Simulation summary

HSE12s gives Sr3FeCu2O6 (space group C2/m) a maximum local spin moment of 3.639 μ_B.

HSE06 predicts that VWTaO₆ (space group P4₂nm) (remark: not the ground state) has a maximum local spin moment of 2.137 μ_B.

r2SCAN predicts that ZrVO4 (space group Pc) has a maximum local spin moment of 0.843 μ_B.

HSE06 predicts that Eu₂FeH₆ (space group Fm3̄m) ((001) plane strained biaxially by -1%) has a maximum local spin moment of 6.871 μ_B, a strain energy E_s of 0.911 meV per atom and a half-trace of the in-plane stress tensor (compression negative) of -1.365 GPa.

vdW-DF-cx+U predicts that CoPtF₆ (space group R3̄) (at 3 GPa) has a maximum local spin moment of 2.809 μ_B.

SCAN gives RuHCl₆ (space group C2/m) (at 2 GPa) a maximum local spin moment of 1.751 μ_B.

In experiments on C2CuN2S2 (triclinic chain structure, P-1), the ordered moment is 0.3 μB (for Cu, 1.4 K, powder neutron diffraction). r²SCAN+D3(BJ) predicts that C₂CuN₂S₂ (space group P2₁/c) has a maximum local spin moment of 0.515 μ_B.

r²SCAN+SOC gives Hf₂ZrVN₄ (space group P4mm) (remark: not the ground state; doubtful) a maximum local spin moment of 0.090 μ_B.

PBEsol predicts that RbNiAsF₆ (space group P3) (lattice fixed to that of RbNiSbF₆) has a maximum local spin moment of 1.645 μ_B.

mTASK predicts that Mg3VO4 (space group P2/c) (-2.4% biaxial strain in the (100) plane) has a maximum local spin moment of 2.685 μ_B.

r2SCAN predicts that Ni4SnSiO8 (space group F-43m) (at 2 GPa) has a maximum local spin moment of 1.668 μ_B.

PBEsol+SOC predicts that BaMo₂O₄ (space group Imma) has a maximum local spin moment of 1.997 μ_B and a maximum absolute m_orb over all atomic sites of 0.065 μ_B.